## Nb2CS2 (R-3m)
HSE06, intrinsic part, bands filled at 300 K results
HSE06 SHC: -69 ħ/e S/cm
collinear spin Hall conductivity from HSE06 with spins parallel to the spin current: 34 ħ/e S/cm

## Al2AsBi (No. 122)
an optimally tuned hybrid with spin-orbit coupling results
calculated band gap E_g: 1.21 eV

## Rh2Ti (No. 62)
r2SCAN results
shear modulus G: 82 GPa
Young's modulus E: 219 GPa

## Ba4PdO6 (R-3c)
r2SCAN results
shear modulus G: 40 GPa
Young's modulus E: 103 GPa

## (10-10)-oriented AuInPr surface (No. 189)
r2SCAN results
work function Φ: 3.17 eV

## NdMg4Ga2 (P42/mnm)
r2SCAN results
volume per atom: 22.1 Å^3/atom

## Ni2InGe (P21/m)
r2SCAN with the coupling to phonons results
Sommerfeld coefficient γ (r2SCAN, SOC-corrected where applicable): 4.90 mJ/(mol K²)

## BaCu2S4Sn (No. 152)
AMSET without the carriers' screening of phonons (r2SCAN's bands fitted to HSE06's, with spin-orbit coupling) results
Fröhlich scattering fraction for electrons in the impurity-free crystal at 900 K: 96 %
best-to-worst-axis S²σ ratio at 900 K from AMSET, at the electron concentration that maximizes the best-axis S²σ: 1.1
n-type PF_max at 900 K (AMSET, best axis): 4.7 μW/(cm K²)
σ (AMSET, n_e = 10¹⁹ cm⁻³, T = 900 K): 58 S/cm
μ_n from AMSET at 900 K and 10¹⁹ electrons/cm³: 36 cm²/Vs

## CaGaGe (P63/mmc)
r2SCAN results
phonon contribution to the resistivity at T = 300 K along the best-conducting axis: 74.09 micro-ohm cm

## PbBiO2I (I4mm)
HSE06 results
calculated band gap E_g: 2.63 eV
experimental value: PbBiO2I (alloy, I4/mmm): band gap 2.39 eV (optical absorption edge)

## Zr4Co7Ge6 (Im-3m)
r2SCAN results
min. mode Gruneisen parameter at Γ (wavenumbers over 50 cm⁻¹): 1.01
mode Grüneisen parameter γ_i for the highest zone-centre optical mode: 1.76
frequency shift per unit pressure of the highest Gamma-point phonon: 3.18 cm⁻¹ per GPa
highest Γ-point phonon frequency without LO–TO splitting: 296 1/cm
pressure slope dν/dP of the highest-wavenumber Raman band: 3.12 cm⁻¹ per GPa
bulk modulus from hydrostatic compression: 164 GPa

## Ba3Na4P4 (No. 71)
HSE06 results
calculated band gap E_g: 0.91 eV

## AsBaBiZn (No. 139)
r2SCAN, intrinsic part, bands filled at 300 K results
r2SCAN SHC: -67 ħ/e S/cm
r2SCAN spin Hall conductivity with spin polarization parallel to the spin current: 203 ħ/e S/cm

## BaMg2S3 (No. 71)
HSE06 results
enthalpy of formation: -1.81 eV per atom

## (021)-oriented C49 Si2Zr surface
r2SCAN results
work function Φ: 4.82 eV
experimental value: Si2Zr (Cmcm): work function 3.9 eV (approximate mid-value of reported values)

## CaO5V2 (No. 59)
HSE06 results
remark: without scattering by spins
a-axis lattice thermal conductivity at 300 K (BTE, HSE06): 6.99 W/mK
κ_ph,b (300 K, HSE06 BTE): 5.87 W/mK
lattice thermal conductivity along the c axis at 300 K (BTE, HSE06): 3.59 W/mK
orientation-averaged phonon thermal conductivity at 300 K excluding phonon-isotope scattering (BTE with the HSE06 hybrid functional): 5.51 W/mK
phonon thermal conductivity in the direction of highest conductivity at 300 K from HSE06 Boltzmann transport calculations: 6.99 W/mK